baddeleyite (zirconium(IV) oxide) was studied in rigid-ion Morse (force field), where its volume per atom equals 11.8 A^3/atom. Experiment gives ZrO2 (P21/c) a volume of 11.74 Å³/atom (diffraction).